Calculated properties

Formula	Space group	Case	Method	Remark	Result	lab value
InHgBa	C2/m	-	PET-OMat-S (machine-learned potential)	-	G_VRH 12.30 GPa; isotropic Young's modulus in the Voigt–Reuss–Hill (VRH) scheme 32.28 GPa; νH 0.311; longitudinal sound velocity vl (polycrystalline) 2.435 km/s; isotropic aggregate VS 1.274 km/s; Debye characteristic temperature from elastic data 132.2 K	-
As2Se3	C2/m	-	r2SCAN+D3(BJ)	-	conduction-band effective mass 0.15 m0	As2Se3 (phase not stated): electron mass = 0.36 m_e
Ta2NbMo3	I4/mmm	-2.25% biaxial strain in the (001) plane	PBEsol	-	N(E) within ~0.4 eV of EF 0.668 states/eV per atom; elastic strain energy 25.05 meV per atom; average in-plane stress (tensile positive) -10.91 GPa	-
Hg2CdZn3S6	P1	-	r²SCAN	-	bulk elastic modulus 68 GPa	-
PbMg2Se2Te	Immm	-	PET-OMAD-S (machine-learned potential)	-	enthalpy of formation -0.84 eV atom⁻¹	-
ZnAg2SiO4	Pc	+1.6% equibiaxial strain in (001)	PET-MAD-S 1.6 (machine-learned potential)	-	cell volume per atom 13.2 A^3/atom	unstrained ZnAg2SiO4 (Pc): volume = 12.98 Å³/atom (diffraction)
Zn2Mg2SSe2Te	Amm2	-	MS2	-	harmonic average of the effective mass of holes over crystal directions 0.352 m0	-
Fe7Ni	Cmmm	+1.2% biaxial strain in the (001) plane	vdW-DF-C09	-	net spin moment 2.00 Bohr magnetons per atom	-
Al2AgCuS2Te2	C2	ordered, space group P1, 50% unlike pairs	Hartree-Fock	doubtful: it includes the strain energy of another functional's geometry	ΔE relative to the P1 ordered structure (67% unlike pairs) 14.71 meV per atom	-
Hg2GeSe4	I-42m	-	r²SCAN	-	cell volume per atom 28.8 A^3/atom	Hg2GeSe4 (I-4): volume = 25.87 Å³/atom (150 K, diffraction)
AgScO2	P6_3/mmc	in the LuAgO2 lattice	HSE06	-	calculated energy band gap 3.53 eV	unstrained AgScO2 (R-3m): optical gap = 3.8 eV (powder, diffuse reflectance)
Sn4Ru6Pd	P3m1	-	AM05+SOC	-	N(E) within ~0.4 eV of EF 1.008 states/eV per atom; maximum site-projected spin moment 0.072 Bohr magnetons; magnitude of the largest atomic orbital magnetic moment 0.002 Bohr magnetons	-
AlAg2O4	I4_1/a	-	r²SCAN	-	cell volume per atom 11.2 A^3/atom	-
Cu4Sn2SeSTe4	Cm	-	PET-OMAD-S (machine-learned potential)	-	bulk elastic modulus 56 GPa	-
RuPtPdNi5	P4/mmm	-	TM	-	N(E) within ~0.2 eV of EF 1.541 states/eV per atom	-
GaFe2C	P-6m2	-1% equibiaxial strain in (10-10)	r²SCAN	-	cell volume per atom 10.4 A^3/atom	-
Co7Ru5	P3m1	-	r²SCAN	-	net spin moment 1.02 Bohr magnetons per atom	-
SnZnCu2S4	I-42m	[110] axis strained uniaxially by +0.75%	HSE03	-	calculated direct band gap 1.076 eV	-
PdNiCo2Fe	P1	-	MS1	doubtful: the cells may be in different spin or electronic states, so their differences needn't come from the stated change	net spin moment 1.51 Bohr magnetons per atom	-
tetragonal CHN	I4mm	under 1 GPa	vdW-DF-cx	without LO-TO splitting	maximum zone-center phonon frequency (no LO-TO splitting) 2860 1/cm	-
HgKNO3Cl2	P6_3/mmc	-	optB88-vdW	-	conduction-band effective mass 1.84 m0	-
TiIrRhIn	I-4m2	-	PET-MAD-S 1.6 (machine-learned potential)	-	G_VRH 80.43 GPa; isotropic Young's modulus in the Voigt–Reuss–Hill (VRH) scheme 212.5 GPa; C11 267.0 GPa; C12 145.9 GPa; C13 167.0 GPa; C33 298.8 GPa	-
KYHfTiO6	F-43m	-	QSGW	-	calculated direct band gap 4.863 eV	-
O2BrF	Cc	under 1 GPa	HSE06+D3	-	cell volume per atom 16.0 A^3/atom	-
Al2TeSe4	C2/m	in the Ga2TeSe4 lattice	HSE06+D3	-	calculated energy band gap 2.13 eV	-
PbF4	C2/c	-	HSE06+D3	-	calculated energy band gap 3.45 eV	-
B5AlN4P2	R3	+1% equibiaxial strain in (0001)	AM05	-	harmonic average of the effective mass of holes over crystal directions 0.850 m0	-
Cu4NiSn	C2	-	HSE06	-	cell volume per atom 13.2 A^3/atom	-
PtCo2V3	P4/mmm	in the V3Rh2Pt lattice	HSE06	-	C33 293.0 GPa; C44 31.65 GPa; νH 0.358; longitudinal sound velocity vl (polycrystalline) 4.912 km/s; isotropic aggregate VS 2.311 km/s; Debye characteristic temperature from elastic data 326.0 K	-
HfAu2Cs2Se4	C222	in the Cs2Ag2HfSe4 lattice	LMBJ	-	harmonic average of the effective mass of holes over crystal directions 0.718 m0	-
Ni3CeB2	P6/mmm	-	r²SCAN	-	N(E) within ~0.2 eV of EF 1.332 states/eV per atom	-
InAl3La4	C2/m	-	OFR2	-	N(E) within ~0.2 eV of EF 0.551 states/eV per atom	-